DFT results

compound & space group & case & functional & remark & result & observed \\
\hline
HgAg₂SiSe₄ & Pmn2₁, no. 31 & - & r²SCAN & - & average volume per atom 25.8 Å³ per atom & - \\
SnTi₁₂Sr₇O₃₂ & Cm, no. 8 & - & HSE & - & average volume per atom 13.3 Å³ per atom & - \\
ordered Mg₀.₇₅Cd₀.₂₅Se & Pm3̄m, no. 221 & - & G₀W₀@r2SCAN (with r2SCAN's spin-orbit coupling added) & - & calculated minimum direct band gap (G0W0+SOC) 1.57 eV; lowest direct bandgap relative to the fundamental bandgap (one-shot GW with spin-orbit interaction) 0.57 eV & - \\
TiSc₂N₃ & C2/m, no. 12 & - & r²SCAN & - & incompressibility 240 GPa & - \\
V6AlSn & Pm-3 & - & r²SCAN & - & largest atomic magnetic moment 1.32 Bohr magnetons; J_s 0.00 T; Fermi-level spin polarization magnitude 0.00 %; magnetic energy difference ΔE = E_other − E_FM (lowest-energy other order) -27 meV per magnetic atom & - \\
PtZnGa & P42/mmc & - & MS2 & - & average volume per atom 16.9 Å³ per atom & - \\
BaSO4 & Pnma & - & HSE & - & calculated direct band gap 8.13 eV; calculated band gap in the presence of spin-orbit coupling 8.07 eV; crystal density 4.39 g cm⁻³; formation energy ΔE_cp relative to the most competing phases -153 meV atom⁻¹ & density = 4.5 g/cm³ (barite, pure) \\
CaSe₂C₂N₂ & C2/c, no. 15 & gap: HSE06, wavelength: 589, thickness: 500 & an independent-particle absorption spectrum (r2SCAN, shifted to HSE06's gap) & - & calculated absorption onset relative to the band gap 0.26 eV; refractive index n (λ = 589 nm) 2.10; refractive-index anisotropy at 589 nm 0.583 & - \\
InSbTe₃(112̄0) slab & R3m, no. 160 & - & the study of adsorption in HSE06+D4 (starting from r2SCAN+rVV10's structures) & - & ΔE_ads(CO) at the HSE06-D4 level -0.23 eV & - \\
Ta₁₂BiGd₃O₃₆(110) slab & Cm, no. 8 & - & r²SCAN & - & surface energy 1.23 J/m² & - \\
TiHf₂Si₂(210) slab & P4/mbm, no. 127 & - & r²SCAN & - & surface energy 2.37 J/m² & - \\
güggenite (MgCu₂O₃) & - & (011)-oriented surface & r2SCAN+rVV10 & may be polar & surface energy 1.16 J/m² & - \\
HfZr26P27 & Fm-3m & - & r²SCAN & - & ΔE_f -1.51 eV/atom & - \\
AlZn₃Rh₄ & P4/mmm, no. 123 & - & r²SCAN & - & shear modulus of elasticity 96 GPa; E-modulus 248 GPa & - \\
CdMg₂SeS₂ & Cmc2₁, no. 36 & - & r2SCAN+rVV10 & - & net magnetization 0.00 μB per atom & - \\
InAsS₃ & Cmc2₁, no. 36 & - & G₀W₀@r2SCAN & - & bandgap calculated with G0W0 1.54 eV & - \\
spinel Ni₃S₄ & - & - & r2SCAN+rVV10 & - & largest atomic magnetic moment 0.37 Bohr magnetons; J_s 0.03 T; Fermi-level spin polarization magnitude 57 % & - \\
Zn₉Cu₂Ca & I4₁/amd, no. 141 & - & RPBE & relaxed again to a volume 9% larger than its try's & adsorption energy of atomic hydrogen at the GGA-RPBE level -0.027 eV & - \\
L12 MnPd3 & Pm-3m & - & r²SCAN & - & average volume per atom 14.9 Å³ per atom & MnPd3 (I4/mmm): volume = 14.83 Å³/atom (diffraction) \\
Mg2CdSe3 & Cmc21 & - & a fit to the RPA's screening (on r2SCAN's bands) & - & range-separation parameter μ 1.15 Å⁻¹ & - \\
GaSmTe₂ & R3̄m, no. 166 & - & the study of doping limits (r2SCAN+rVV10, against HSE06's band edges) & - & VBM-referenced Fermi energy at the hole-doping limit -0.32 eV; n-type doping limit below the CBM 0.69 eV; lower of the n-type and p-type doping limits -0.32 eV & - \\
Ca26MnF54 & Fm-3m & - & r²SCAN & - & average volume per atom 13.3 Å³ per atom & - \\
BeZn₂O₃ & Cc, no. 9 & - & TASK & - & calculated energy difference ΔE_g between the smallest direct and fundamental band gaps in TASK 0.00 eV & - \\
GaY₂P(101) slab & Cmcm, no. 63 & - & r²SCAN & - & WF 3.54 eV & - \\
Ti₅As₃(021) slab & Pnma, no. 62 & - & r²SCAN & - & WF 3.96 eV & - \\
Pd₆S & P2₁/c, no. 14 & - & r²SCAN & - & average volume per atom 15.2 Å³ per atom & - \\
α-MoGe₂(001) slab & - & - & RPA, on RPBE's structures & - & ΔE_ads of CO at the RPA level -1.04 eV & - \\
OsPdSb6 & C2/m & - & r²SCAN & - & net magnetization 0.00 μB per atom & - \\
PtGe₆₄(101̄1) slab & R3̄m, no. 166 & - & GGA-PBEsol & - & WF 4.45 eV & - \\
IrMnNdSi₂ & P4/nmm, no. 129 & - & r²SCAN & - & shear modulus of elasticity 51 GPa; E-modulus 133 GPa & - \\
Al₂CuIr & Cmme, no. 67 & neutral Cu vacancy (V_Cu) & r²SCAN & - & M_tot(with vacancy) − M_tot(pristine) 0.00 Bohr magnetons & - \\
ErCu4P2 & P42/mnm & - & r²SCAN & - & shear modulus of elasticity 62 GPa; E-modulus 160 GPa & - \\